tetragonal AlZn2Zr (#123) (using the ZrZn2Ga cell parameters) was studied in MACE-MPA-0 (machine-learned potential), where its elastic tensor component C44 equals 84.90 GPa, its νH equals 0.233, its longitudinal wave speed cL in a polycrystal equals 5.969 km s⁻¹, its aggregate shear-wave velocity VS equals 3.522 km s⁻¹ and its Debye temperature derived from elastic moduli equals 453.3 K. tetragonal BAlP2 (#115) was studied in MACE-MPA-0+D3(BJ) (machine-learned potential), where its elastic tensor component C44 equals 60.82 GPa. tetragonal HgAu2SiTe4 (#121) was studied in SevenNet-0 (machine-learned potential), where its elastic tensor component C44 equals 4.86 GPa, its νH equals 0.441, its longitudinal wave speed cL in a polycrystal equals 2.647 km s⁻¹, its aggregate shear-wave velocity VS equals 0.862 km s⁻¹ and its Debye temperature derived from elastic moduli equals 92.00 K. Within SevenNet-0 (machine-learned potential), tetragonal Ru2AgNi (#99) is found to have an elastic tensor component C44 of 71.10 GPa, a νH of 0.399, a longitudinal wave speed cL in a polycrystal of 4.748 km s⁻¹, an aggregate shear-wave velocity VS of 1.946 km s⁻¹ and a Debye temperature derived from elastic moduli of 271.2 K. rhombohedral ordered InP0.5Sb0.5 (#166) was studied in PET-OMat-S (machine-learned potential), where its elastic tensor component C44 equals 22.89 GPa, its νH equals 0.335, its longitudinal wave speed cL in a polycrystal equals 3.441 km s⁻¹, its aggregate shear-wave velocity VS equals 1.716 km s⁻¹ and its Debye temperature derived from elastic moduli equals 195.7 K. Within PET-MAD-S 1.6 (machine-learned potential), trigonal Hg2MgSeTe2 (#156) is found to have an elastic tensor component C44 of 6.90 GPa, a νH of 0.395, a longitudinal wave speed cL in a polycrystal of 2.837 km s⁻¹, an aggregate shear-wave velocity VS of 1.183 km s⁻¹ and a Debye temperature derived from elastic moduli of 124.5 K. tetragonal ZrCuCsN2 (#115) was studied in PET-MAD-S 1.6 (machine-learned potential), where its elastic tensor component C44 equals 7.39 GPa. rhombohedral AgYF4 (#166) was studied in SevenNet-0 (machine-learned potential), where its elastic tensor component C44 equals 12.10 GPa. hexagonal ZnMgGeSb2 (#187) was studied in PET-MAD-S 1.6 (machine-learned potential), where its elastic tensor component C44 equals 2.75 GPa and its νH equals 0.397. Within PET-OMat-S (machine-learned potential), hexagonal InNi4 (#187) is found to have an elastic tensor component C44 of 57.88 GPa. Within PET-OMat-S (machine-learned potential), V3Mn3Sn2 (P-6m2) is found to have an elastic tensor component C44 of 54.03 GPa. rhombohedral Pt3Pd (#166) was studied in EAM (force field), where its elastic tensor component C44 equals 56.03 GPa, its νH equals 0.392, its longitudinal wave speed cL in a polycrystal equals 4.308 km s⁻¹, its aggregate shear-wave velocity VS equals 1.815 km s⁻¹ and its Debye temperature derived from elastic moduli equals 248.3 K. trigonal Cd6S3Se2Te (#156) was studied in MACE-MPA-0 (machine-learned potential), where its elastic tensor component C44 equals 11.78 GPa, its νH equals 0.357, its longitudinal wave speed cL in a polycrystal equals 3.477 km s⁻¹, its aggregate shear-wave velocity VS equals 1.639 km s⁻¹ and its Debye temperature derived from elastic moduli equals 178.2 K. tetragonal Al4YN5 (#87) was studied in PET-OMAD-S+D3(BJ) (machine-learned potential), where its elastic tensor component C44 equals 146.3 GPa, its νH equals 0.225, its longitudinal wave speed cL in a polycrystal equals 9.669 km s⁻¹, its aggregate shear-wave velocity VS equals 5.762 km s⁻¹ and its Debye temperature derived from elastic moduli equals 896.6 K. Within DFT-PBE, hexagonal Zn3LaSi2 (#191) is found to have an elastic tensor component C44 of 28.28 GPa. In the lab, WP (Pnma) shows a Debye temperature of 472 K (single crystal, calorimetric, low-temperature specific heat). tetragonal WP (#109) was studied in PET-MAD-S 1.6 (machine-learned potential), where its elastic tensor component C44 equals 106.7 GPa, its νH equals 0.307, its longitudinal wave speed cL in a polycrystal equals 5.716 km s⁻¹, its aggregate shear-wave velocity VS equals 3.017 km s⁻¹ and its Debye temperature derived from elastic moduli equals 412.3 K. TiMoCSi (R3m) was studied in PET-MAD-S 1.6 (machine-learned potential), where its elastic tensor component C44 equals 117.2 GPa, its νH equals 0.265, its longitudinal wave speed cL in a polycrystal equals 7.255 km s⁻¹, its aggregate shear-wave velocity VS equals 4.100 km s⁻¹ and its Debye temperature derived from elastic moduli equals 579.5 K. Ba2SnPbO6 (P4/mmm) was studied in DFT-PBEsol (remark: doubtful), where its elastic tensor component C44 equals 72.95 GPa, its νH equals 0.239, its longitudinal wave speed cL in a polycrystal equals 5.493 km s⁻¹, its aggregate shear-wave velocity VS equals 3.217 km s⁻¹ and its Debye temperature derived from elastic moduli equals 430.8 K. When Ga2CdS4 (phase not stated) is measured, the Debye temperature is 373 K (80 K, calorimetric, effective value from heat capacity at the stated temperature). cubic Ga2CdS4 (#227) was studied in optB88-vdW, where its elastic tensor component C44 equals 45.63 GPa, its νH equals 0.357, its longitudinal wave speed cL in a polycrystal equals 4.900 km s⁻¹, its aggregate shear-wave velocity VS equals 2.310 km s⁻¹ and its Debye temperature derived from elastic moduli equals 280.7 K. rhombohedral Zn5MgO6 (#146) was studied in SevenNet-0 (machine-learned potential), where its elastic tensor component C44 equals 37.83 GPa, its νH equals 0.360, its longitudinal wave speed cL in a polycrystal equals 6.077 km s⁻¹, its aggregate shear-wave velocity VS equals 2.846 km s⁻¹ and its Debye temperature derived from elastic moduli equals 412.3 K. Within MACE-MPA-0 (machine-learned potential), rhombohedral MgGaScO4 (#160) is found to have an elastic tensor component C44 of 68.97 GPa, a νH of 0.318, a longitudinal wave speed cL in a polycrystal of 7.571 km s⁻¹, an aggregate shear-wave velocity VS of 3.911 km s⁻¹ and a Debye temperature derived from elastic moduli of 575.8 K. Within PET-OMat-S (machine-learned potential), hexagonal SnInMn6 (#187) (remark: not the ground state) is found to have an elastic tensor component C44 of 52.07 GPa, a νH of 0.284, a longitudinal wave speed cL in a polycrystal of 4.657 km s⁻¹, an aggregate shear-wave velocity VS of 2.557 km s⁻¹ and a Debye temperature derived from elastic moduli of 351.4 K. Within DFT-PBEsol, BaGaGeH (P3m1) is found to have an elastic tensor component C44 of 41.72 GPa, a νH of 0.190, a longitudinal wave speed cL in a polycrystal of 4.203 km s⁻¹, an aggregate shear-wave velocity VS of 2.600 km s⁻¹ and a Debye temperature derived from elastic moduli of 310.9 K. trigonal Sc2LaN3 (#164) was studied in DFT-PBEsol, where its elastic tensor component C44 equals 115.6 GPa. trigonal AlGa2As3 (#156) was studied in SevenNet-l3i5 (machine-learned potential), where its elastic tensor component C44 equals 26.35 GPa. trigonal AlIn2PSb2 (#156) was studied in DFT-PBE, where its elastic tensor component C44 equals 22.31 GPa, its νH equals 0.276, its estimated Vickers hardness (empirical correlation) equals 3.681 GPa, its longitudinal wave speed cL in a polycrystal equals 4.067 km s⁻¹, its aggregate shear-wave velocity VS equals 2.263 km s⁻¹ and its Debye temperature derived from elastic moduli equals 239.2 K. Within PET-MAD-S 1.6 (machine-learned potential), hexagonal MoHfN2 (#187) is found to have an elastic tensor component C44 of 149.5 GPa, a νH of 0.231, a longitudinal wave speed cL in a polycrystal of 6.127 km s⁻¹, an aggregate shear-wave velocity VS of 3.622 km s⁻¹ and a Debye temperature derived from elastic moduli of 543.8 K. hexagonal Al3Nb2Sc2 (#191) was studied in PET-MAD-S 1.6 (machine-learned potential), where its elastic tensor component C44 equals 67.20 GPa. CuGaBS4 (I-4) was studied in MACE-MPA-0 (machine-learned potential), where its elastic tensor component C44 equals 32.86 GPa. In experiments on Ru (A3, P63/mmc), the Debye temperature is 580 K. In experiments on Ru (hcp, P63/mmc), the Poisson's ratio is 0.25, the longitudinal speed of sound is 6534 m/s and the transverse speed of sound is 3740 m/s, or 3.74 km/s. cubic Ru (#225) was studied in DFT-PBE, where its elastic tensor component C44 equals 249.0 GPa, its νH equals 0.246, its longitudinal wave speed cL in a polycrystal equals 6.832 km s⁻¹, its aggregate shear-wave velocity VS equals 3.965 km s⁻¹ and its Debye temperature derived from elastic moduli equals 545.4 K. Al2TeSe (R3m) was studied in PET-MAD-S 1.6+D3(BJ) (machine-learned potential), where its elastic tensor component C44 equals 8.60 GPa and its νH equals 0.232. Within MACE-MPA-0 (machine-learned potential), hexagonal MoZrSi (#189) is found to have an elastic tensor component C44 of 103.4 GPa, a νH of 0.295, a longitudinal wave speed cL in a polycrystal of 6.764 km s⁻¹, an aggregate shear-wave velocity VS of 3.647 km s⁻¹ and a Debye temperature derived from elastic moduli of 473.1 K.